Calculated properties

- α-cristobalite silicon(IV) oxide in P4_12_12, no. 92: derived from r²SCAN and from diffusion Monte Carlo on cohesion (with LDA's fixed nodes) cohesive energy per volume by diffusion Monte Carlo 0.453 eV/Å³
- Pb2SeS in R-3m, (10-14) surface: r²SCAN+rVV10 ionization potential 4.52 eV
- orthorhombic iridium monosilicide, (0 1 1) face: r2SCAN work function 4.82 eV [experimental value: IrSi (Pnma): work function 5.08 eV (photoemission in UHV)]
- Li2Pt2H5 in Imma, no. 74: r²SCANh density 8.70 g/cm³, energy above competing phases 63 meV/atom
- LaNiIrO6 in P1, no. 1: r2SCAN (remark: the magnetic order is undecided) largest atomic moment 1.58 μB, magnetisation 0.00 T, size of the spin polarisation at Fermi level 0.00 %
- SrAg3F6 in Cmmm, no. 65: r2SCAN net magnetic moment 0.00 μB per atom
- V2MnGa in Immm, no. 71: r2SCAN density 6.83 g/cm³, energy above competing phases 41 meV/atom, cohesive energy 4.11 eV/atom, states at Fermi level 0.89 per eV per atom
- NaPtAlO4 in Imma, no. 74: r²SCAN+rVV10 net magnetic moment 0.00 μB per atom
- CaAs2P in P-1: r²SCAN+rVV10 bulk modulus 52 GPa
- Sc5As4Te in Immm, no. 71: r2SCAN density 5.04 g/cm³, energy above competing phases 31 meV/atom, cohesive energy 4.94 eV/atom, states at Fermi level 0.21 per eV per atom
- SrRu2B2 in I4/mmm, no. 139: r2SCAN net magnetic moment 0.00 μB per atom
- CdP2 in Pna21: HSE06, with r²SCAN's spin-orbit correction calculated band gap in the cell 2.11 eV [experimental value: CdP2 (P43212): band gap 2.06 eV (single crystal, 300 K)]
- cobalt(II) aluminate spinel: r²SCAN+U shear modulus 100 GPa, Young's modulus 260 GPa [experimental value: Young's modulus 285 GPa (ceramic, 298 K, extrapolated to zero porosity)]
- NaLaTa2O7 in I-4m2, no. 119: HSE06 calculated least direct gap 4.14 eV
- Ho4AsS3 in Pm-3m, no. 221: r2SCAN density 8.06 g/cm³, energy above competing phases -2 meV/atom, states at Fermi level 0.37 per eV per atom
- Co3Ga in P6_3/mmc, no. 194: r2SCAN net magnetic moment 1.25 μB per atom
- CaPrNi2O6 in P2_1/m, no. 11, (1 0 -1) face: r2SCAN surface energy 1.47 J/m²
- Ce8Gd2O19 in P-4m2, no. 115: r²SCAN+U formation energy -3.75 eV per atom
- Ruddlesden-Popper Sr3Fe2O6: PBEsol+DMFT at 600 K share of one kind of magnetic ion in the states at the poorer edge of the gap by DMFT 45 %
- lithium tetrahydridoborate phase III: HSE06 calculated band gap 6.75 eV
- NiIrO4 in Cmmm, no. 65: PBEsol+DMFT at 600 K, paramagnetic mass enhancement by DMFT 2.23, electronic heat capacity coefficient γ by DMFT, per formula unit 33.3 mJ/(mol K²), largest instantaneous local moment along one axis by DMFT 1.54 μB, paramagnet's largest lasting local moment along one axis by DMFT 1.00 μB, paramagnet's gap by DMFT 0.0 eV
- ZnBeTe2 in P-4m2, no. 115: the Wannier-Mott model (on r²SCAN's masses and permittivity) (remark: by the Wannier-Mott model) calculated binding energy of the exciton that the optical gap counts 0.05 eV
- InAsSe in Pnma: r²SCAN+rVV10 bulk modulus 23 GPa
- Gd3RuO7 in Cmcm, no. 63: HSE06 calculated least direct gap 2.34 eV
- Ga8As7N in F-43m, no. 216, (3 3 1) face: r2SCAN surface energy 0.78 J/m²
- Fe6CoSi in R3m: r2SCAN calculated band gap 0.00 eV
- Li2In(HPO4)(PO4) in P21: r2SCAN volume 10.7 Å³ per atom
- ordered Ge0.125Si0.875 in P-43m, no. 215, (3 1 0) face: r²SCAN+rVV10 surface energy 1.65 J/m²
- CsAsCl4 in Pbcm, no. 57, (1 0 0) face: r2SCAN ionization potential 6.46 eV
- BaIn2Ge2 in P-3m1: r2SCAN density 5.97 g/cm³, energy above competing phases 0 meV/atom, cohesive energy 3.36 eV/atom, states at Fermi level 0.07 per eV per atom
- Cs3Sb2I9 (caesium antimony iodide) in P6_3/mmc, no. 194: r2SCAN density 4.48 g/cm³, energy above competing phases -38 meV/atom, cohesive energy 2.36 eV/atom
- LiScSb in P4/nmm: r2SCAN largest atomic moment 0.20 μB, magnetisation 0.00 T, size of the spin polarisation at Fermi level 0.00 %, lead of parallel spins over the best other order -5 meV per magnetic atom